Computed values

crystal	space group	case	method	remark	result	expt.
Ta5WN6	Pmm2	-	r²SCAN	-	DOS near E_F (about ±0.4 eV) 0.186 states/eV per atom	-
orthorhombic O8V3W	Pmmm, #47	-	GGA-PBE	-	DOS near E_F (about ±0.4 eV) 0.511 states/eV per atom; spin polarisation in the vicinity of the Fermi level 72.10 %	-
hexagonal B4CeIr6Y	P6/mmm, #191	-	r²SCAN	-	DOS near E_F (about ±0.4 eV) 0.434 states/eV per atom; spin polarisation in the vicinity of the Fermi level 28.13 %; maximum spin magnetic moment on a single atom 0.557 μ_B	-
trigonal AlPb6SnZr10	P-31m, #162	-	GGA-PBEsol	-	DOS near E_F (about ±0.4 eV) 0.608 states/eV per atom	-
trigonal Mg4O8SiW	P3m1, #156	-	TPSS	-	DOS near E_F (about ±0.4 eV) 0.416 states/eV per atom	-
tetragonal Tl-2201	-	-1.5% biaxial strain in the (100) plane	LDA	doubtful	DOS near E_F (about ±0.4 eV) 0.155 states/eV per atom	-
C2SiTi3 MAX phase	-	-3% biaxial strain in the (0001) plane	GGA-PBE	-	DOS near E_F (about ±0.4 eV) 0.316 states/eV per atom; total energy per atom referenced to zero strain 28.83 meV/atom; mean in-plane stress σ_∥ (positive = tensile) -13.17 GPa	-
hexagonal Ba2Cs	P63/mmc, #194	-	LDA	-	DOS near E_F (about ±0.4 eV) 1.486 states/eV per atom	-
Co3Ni4Ge4	P3m1	-0.5% biaxial strain in the (11-20) plane	GGA-PBEsol	-	DOS near E_F (about ±0.4 eV) 0.832 states/eV per atom; total energy per atom referenced to zero strain 0.524 meV/atom; mean in-plane stress σ_∥ (positive = tensile) -1.426 GPa	-
NiCr2O4	Fd-3m	-1.5% uniaxial strain along [001]	BLYP	-	DOS near E_F (about ±0.4 eV) 0.482 states/eV per atom; spin polarisation in the vicinity of the Fermi level 98.28 %; maximum spin magnetic moment on a single atom 2.629 μ_B	unstrained NiCr2O4 (Fddd): ordered moment 1.83 μB (for Ni, 2 K, neutron powder diffraction)
Ti7NbC4	R3m	+2.4% biaxial strain in the (10-10) plane	AM05	-	DOS near E_F (about ±0.4 eV) 0.578 states/eV per atom	-
tetragonal Ge3MoSi5W3	P4mm, #99	+2.4% biaxial strain in the (001) plane	GGA-PBE	-	DOS near E_F (about ±0.4 eV) 0.156 states/eV per atom	-
AuCuSn2	R-3	-	PBE+D3(BJ)	-	DOS near E_F (about ±0.4 eV) 0.320 states/eV per atom	-
tetragonal Nb2Ru9Ta	P4/mmm, #123	-0.8% uniaxial strain along [110]	optB88-vdW	-	DOS near E_F (about ±0.4 eV) 1.104 states/eV per atom	-
orthorhombic Au3Ge4PdSr2	Ibam, #72	Ibam order with 25% unlike pairs	r²SCAN	-	DOS near E_F (about ±0.4 eV) 0.375 states/eV per atom; relative energy vs. C222 ordering -2.187 meV/atom	-
orthorhombic Ge3Ni8Si	Pmm2, #25	+1.5% uniaxial strain along [010]	r²SCAN	-	DOS near E_F (about ±0.4 eV) 0.533 states/eV per atom; total energy per atom referenced to zero strain 1.972 meV/atom; uniaxial stress σ (positive in tension) 3.690 GPa	-